Calculated properties

compound; space group; observed; functional; C33 [GPa]; C44 [GPa]; C66 [GPa]
rutile NiF2; P42/mnm; C33 220.8 GPa (300 K, ultrasonic pulse superposition), C44 46.5 GPa (300 K, ultrasonic pulse superposition), C66 99.4 GPa (300 K, ultrasonic pulse superposition); B3LYP; 214; 44.5; 93.1